First-principles data

SrZnAsF in P4/nmm, No. 129 | DFT-HSE06 | calculated band gap: 1.5 eV
chalcopyrite AgAlSe2 in I-42d | DFT-HSE06 | calculated band gap: 2.3 eV [experiment: band gap 2.55 eV (chalcopyrite)]
CaV4S8 in Cm, No. 8 | DFT-HSE06 | calculated band gap: 0.9 eV
Sr2SiS4 in P21 | DFT-HSE06 | calculated band gap: 4.0 eV [experiment: Sr2SiS4 (monoclinic P21/m): band gap 4.35 eV (powder, diffuse reflectance)]
zinc-blende InSb in F-43m | DFT-HSE06 (remark: without spin-orbit coupling) | calculated band gap: 0.3 eV [experiment: band gap 0.17 eV (298 K)]
Zn2Al2S5 in C2, No. 5 | DFT-HSE06 | calculated band gap: 4.0 eV
moncheite (platinum ditelluride) | DFT-HSE06 | calculated band gap: 0.0 eV [experiment: PtTe2 (layered 1T, P-3m1): band gap 0.5 eV (monolayer, scanning tunneling spectroscopy)]
NdBrF2 in R-3m | DFT-HSE06 (remark: 4f levels left out) | calculated band gap: 6.2 eV
NiSi3P4 in I-42m, No. 121 | DFT-HSE06 | calculated band gap: 0.9 eV
GaGeTe in R-3m | DFT-HSE06 | calculated band gap: 0.9 eV
LiGdTe2 in P3m1, No. 156 | DFT-HSE06 | calculated band gap: 1.8 eV
NdCu3S3 in R-3, No. 148 | DFT-HSE06 (remark: 4f levels left out) | calculated band gap: 2.0 eV